DFT (PBEsol) gives In2AsSb in Pmn21 a Debye temperature Θ_D from the average sound velocity of 212.0 K. DFT (PBEsol) predicts that Heusler Co2MnSi in Fm-3m has a Debye temperature Θ_D from the average sound velocity of 592.2 K. Experimentally, it has a Debye temperature of 520 K (calorimetric, low-temperature specific heat). r2SCAN+rVV10 gives marcasite-type P2Ru a Debye temperature Θ_D from the average sound velocity of 672.1 K. MACE-MPA-0 (machine-learned potential) gives Pb2MgMoO6 in Fm-3m a Debye temperature Θ_D from the average sound velocity of 378.7 K. DFT (PBE) predicts that wurtzite CdO in P63mc has a Debye temperature Θ_D from the average sound velocity of 227.5 K. Experiment gives CdO (NaCl structure, Fm-3m) a Debye temperature of 255 K (diffraction, divalent-ion scattering factors, X-ray Debye-Waller factors). DFT (PBEsol) gives B2AsSb in P-4m2 a Debye temperature Θ_D from the average sound velocity of 552.9 K. EDIP (force field) gives 2H-CSi in P6_3mc, #186 (started as wurtzite) a Debye temperature Θ_D from the average sound velocity of 1041 K. When CSi (phase not stated) is measured, the Debye temperature is 1200 K (298 K). DFT (PBE) gives Al2AsN in P3m1, #156 a Debye temperature Θ_D from the average sound velocity of 451.7 K.